Calculations on Th6Mn23 [Fm-3m] with DFT (r2SCAN) yield a shear modulus of 52.2 GPa, an E-modulus of 125 GPa, a Poisson ratio of 0.19, a density ρ of 8.30 g cm⁻³, a bulk modulus of 68.0 GPa and a Ranganathan–Ostoja-Starzewski anisotropy index of 0.00.

Calculations on MgZrZn6 [Amm2] with DFT (r2SCAN) yield a shear modulus of 43.4 GPa, an E-modulus of 112 GPa, a Poisson ratio of 0.29, a density ρ of 6.60 g cm⁻³, a bulk modulus of 89.8 GPa and a Ranganathan–Ostoja-Starzewski anisotropy index of 1.1.

With r2SCAN+rVV10, we obtain for NaPrSe2 [R-3m] a shear modulus of 25.8 GPa, an E-modulus of 63.7 GPa, a Poisson ratio of 0.23, a density ρ of 4.89 g cm⁻³, a bulk modulus of 38.8 GPa and a Ranganathan–Ostoja-Starzewski anisotropy index of 0.42.

Calculations on Sc4RhPt5 [C2/m] with DFT (r2SCAN) yield a shear modulus of 51.5 GPa, an E-modulus of 140 GPa, a Poisson ratio of 0.36, a density ρ of 12.5 g cm⁻³, a bulk modulus of 166 GPa and a Ranganathan–Ostoja-Starzewski anisotropy index of 0.65.

Calculations on orthoferrite TbFeO3 with r2SCAN+U yield a shear modulus of 91.0 GPa, an E-modulus of 237 GPa, a Poisson ratio of 0.30, a density ρ of 7.69 g cm⁻³, a bulk modulus of 196 GPa and a Ranganathan–Ostoja-Starzewski anisotropy index of 0.12. As measured, it has a density of 7.657 g/cm³ (single crystal, X-ray density, X-ray diffraction) and a bulk modulus of 181 GPa (orthorhombic perovskite, powder, synchrotron XRD in diamond anvil cell).

With DFT (r2SCAN), we obtain for SrGaAl [P-6m2] a shear modulus of 33.8 GPa, an E-modulus of 81.4 GPa, a Poisson ratio of 0.20, a density ρ of 3.81 g cm⁻³, a bulk modulus of 44.3 GPa and a Ranganathan–Ostoja-Starzewski anisotropy index of 0.25.

With DFT (r2SCAN), we obtain for AgInTeS4 [Imma] a shear modulus of 19.4 GPa, an E-modulus of 52.9 GPa, a Poisson ratio of 0.36, a density ρ of 4.79 g cm⁻³, a bulk modulus of 64.6 GPa and a Ranganathan–Ostoja-Starzewski anisotropy index of 0.81.

Calculations on Sr2Zr3O8 [C2/m] with DFT (r2SCAN) yield a shear modulus of 48.9 GPa, an E-modulus of 129 GPa, a Poisson ratio of 0.31, a density ρ of 4.79 g cm⁻³, a bulk modulus of 111 GPa and a Ranganathan–Ostoja-Starzewski anisotropy index of 0.72.

Calculations on benzene chromium tricarbonyl [P21/m] with r2SCAN+rVV10 yield a shear modulus of 5.9 GPa, an E-modulus of 15.4 GPa, a Poisson ratio of 0.30, a density ρ of 1.77 g cm⁻³, a bulk modulus of 12.4 GPa and a Ranganathan–Ostoja-Starzewski anisotropy index of 2.6.

Calculations on Ca2BiFeO6 [C2/m] with r2SCAN+U yield a shear modulus of 66.7 GPa, an E-modulus of 174 GPa, a Poisson ratio of 0.31, a density ρ of 5.86 g cm⁻³, a bulk modulus of 150 GPa and a Ranganathan–Ostoja-Starzewski anisotropy index of 0.32.

Calculations on Rh2IrPd [R-3m] with DFT (r2SCAN) yield a shear modulus of 135 GPa, an E-modulus of 348 GPa, a Poisson ratio of 0.29, a density ρ of 14.8 g cm⁻³, a bulk modulus of 272 GPa and a Ranganathan–Ostoja-Starzewski anisotropy index of 0.45.

With r2SCAN+U, we obtain for inverse trirutile Cr2MoO6 a shear modulus of 109 GPa, an E-modulus of 282 GPa, a Poisson ratio of 0.29, a density ρ of 5.29 g cm⁻³, a bulk modulus of 225 GPa and a Ranganathan–Ostoja-Starzewski anisotropy index of 1.9.

Calculations on FeV2(PO4)3 [P-1] with r2SCAN+U yield a shear modulus of 51.7 GPa, an E-modulus of 139 GPa, a Poisson ratio of 0.34, a density ρ of 3.39 g cm⁻³, a bulk modulus of 144 GPa and a Ranganathan–Ostoja-Starzewski anisotropy index of 0.59.

With DFT (r2SCAN), we obtain for TbOsB4 [Pbam] a shear modulus of 195 GPa, an E-modulus of 464 GPa, a Poisson ratio of 0.19, a density ρ of 10.6 g cm⁻³, a bulk modulus of 246 GPa and a Ranganathan–Ostoja-Starzewski anisotropy index of 0.05.

Calculations on Sr2CuZn3Ge4 [P-4m2] with DFT (r2SCAN) yield a shear modulus of 32.4 GPa, an E-modulus of 83.8 GPa, a Poisson ratio of 0.30, a density ρ of 6.11 g cm⁻³, a bulk modulus of 68.4 GPa and a Ranganathan–Ostoja-Starzewski anisotropy index of 0.07.

Calculations on BaMg2ZnSe4 [Cmcm] with r2SCAN+rVV10 yield a shear modulus of 25.9 GPa, an E-modulus of 67.2 GPa, a Poisson ratio of 0.29, a density ρ of 4.90 g cm⁻³, a bulk modulus of 53.9 GPa and a Ranganathan–Ostoja-Starzewski anisotropy index of 1.1.

Calculations on Zr2TiIn3 [Cmmm] with DFT (r2SCAN) yield a shear modulus of 56.6 GPa, an E-modulus of 142 GPa, a Poisson ratio of 0.26, a density ρ of 7.54 g cm⁻³, a bulk modulus of 97.3 GPa and a Ranganathan–Ostoja-Starzewski anisotropy index of 0.65.

With DFT (r2SCAN), we obtain for Ta2NbIr [Fm-3m] a shear modulus of 115 GPa, an E-modulus of 299 GPa, a Poisson ratio of 0.30, a density ρ of 16.1 g cm⁻³, a bulk modulus of 249 GPa and a Ranganathan–Ostoja-Starzewski anisotropy index of 0.27.

Calculations on C6H14ClNO6 [P21] with r2SCAN+rVV10 yield a shear modulus of 7.2 GPa, an E-modulus of 18.6 GPa, a Poisson ratio of 0.29, a density ρ of 1.59 g cm⁻³, a bulk modulus of 14.3 GPa and a Ranganathan–Ostoja-Starzewski anisotropy index of 0.67.

With DFT (r2SCAN), we obtain for TiV4Mo [F-43m] a shear modulus of 23.2 GPa, an E-modulus of 66.8 GPa, a Poisson ratio of 0.44, a density ρ of 6.71 g cm⁻³, a bulk modulus of 194 GPa and a Ranganathan–Ostoja-Starzewski anisotropy index of 0.11.

Calculations on SrMg6Zn3 [P21/m] with DFT (r2SCAN) yield a shear modulus of 23.2 GPa, an E-modulus of 58.6 GPa, a Poisson ratio of 0.26, a density ρ of 3.21 g cm⁻³, a bulk modulus of 41.0 GPa and a Ranganathan–Ostoja-Starzewski anisotropy index of 1.3.

With DFT (r2SCAN), we obtain for CaZnPb [P63/mmc] a shear modulus of 27.6 GPa, an E-modulus of 67.6 GPa, a Poisson ratio of 0.22, a density ρ of 6.62 g cm⁻³, a bulk modulus of 35.7 GPa and a Ranganathan–Ostoja-Starzewski anisotropy index of 0.71.

Calculations on Ca3Cu6Zn2 [Im-3m] with DFT (r2SCAN) yield a shear modulus of 28.5 GPa, an E-modulus of 74.9 GPa, a Poisson ratio of 0.31, a density ρ of 5.49 g cm⁻³, a bulk modulus of 66.9 GPa and a Ranganathan–Ostoja-Starzewski anisotropy index of 0.02.

Calculations on Mg5AgIn6 [Immm] with DFT (r2SCAN) yield a shear modulus of 16.5 GPa, an E-modulus of 44.6 GPa, a Poisson ratio of 0.35, a density ρ of 5.72 g cm⁻³, a bulk modulus of 50.7 GPa and a Ranganathan–Ostoja-Starzewski anisotropy index of 1.2.